According to DFT-r2SCAN, Cs₃KTl₂H₆ (P3̄m1) has a r2SCAN gap without the coupling of 1.83 eV. At the DFT-r2SCAN level, SrCu₂S₂ (I4₁/amd) shows a r2SCAN gap without the coupling of 2.09 eV. According to DFT-r2SCAN, AsP₃ (R3m) has a r2SCAN gap without the coupling of 0.26 eV. In experiments on Cd2ZnSe3 (alloy, P63mc), the band gap is 1.99 eV (295 K, photoluminescence). At the DFT-r2SCAN level, Cd₂ZnSe₃ (Imm2) shows a r2SCAN gap without the coupling of 1.23 eV. At the DFT-r2SCAN level, Rb₂IF₅ (P1̄) shows a r2SCAN gap without the coupling of 3.64 eV. At the DFT-r2SCAN level, Zr₂Rh₂BiSb (Pm) shows a r2SCAN gap without the coupling of 1.21 eV. According to DFT-r2SCAN, K2Tl2CdCl6 (C2/m) has a r2SCAN gap without the coupling of 3.91 eV. At the DFT-r2SCAN level, C15H13ClN4O (P-1) shows a r2SCAN gap without the coupling of 3.46 eV. According to DFT-r2SCAN, CuInGa₄Te₈ (P4̄2m) has a r2SCAN gap without the coupling of 0.63 eV. At the DFT-r2SCAN level, NaHgRhF₆ (P3̄1c) shows a r2SCAN gap without the coupling of 1.63 eV. At the DFT-r2SCAN level, Cs2PuO5 (P4/mmm) shows a r2SCAN gap without the coupling of 0.45 eV. According to DFT-r2SCAN, C₁₈H₂₀ (P2₁/c) has a r2SCAN gap without the coupling of 4.52 eV. At the DFT-r2SCAN level, TlNbO3 (R-3) shows a r2SCAN gap without the coupling of 2.61 eV. At the DFT-r2SCAN level, ordered Mg₀.₅Zn₀.₅S (P4̄m2) shows a r2SCAN gap without the coupling of 3.23 eV. As measured, BaLa2ZnO5 (I4/mcm) has an optical gap of 4.7 eV (roughly, from a Tauc plot for an indirect gap, at an unstated temperature, by diffuse reflectance, on a powder). At the DFT-r2SCAN level, BaLa₂ZnO₅ (I4/mcm) shows a r2SCAN gap without the coupling of 3.60 eV. According to DFT-r2SCAN, Ba3Sb4Se9 (P21/c) has a r2SCAN gap without the coupling of 1.17 eV. At the DFT-r2SCAN level, ZnCrO₄ (P2₁/c) shows a r2SCAN gap without the coupling of 2.43 eV. At the DFT-r2SCAN level, Li₂Ba₄Cd₃As₆ (Cmcm) shows a r2SCAN gap without the coupling of 0.69 eV. According to DFT-r2SCAN, Tl₃Pb₂NbS₆ (C2/m) has a r2SCAN gap without the coupling of 0.81 eV. At the DFT-r2SCAN level, TlPaF₆ (R3̄m) shows a r2SCAN gap without the coupling of 3.41 eV. At the DFT-r2SCAN level, C₂H₁₀CdCl₄N₂ (P2₁/c) shows a r2SCAN gap without the coupling of 4.00 eV. According to DFT-r2SCAN, BaNb₃O₇N (Cm) has a r2SCAN gap without the coupling of 1.83 eV. According to DFT-r2SCAN, Ga₄SnTe₇ (Pmn2₁) has a r2SCAN gap without the coupling of 1.16 eV. At the DFT-r2SCAN level, Ba₂MgB₂S₆ (C2/m) shows a r2SCAN gap without the coupling of 2.16 eV.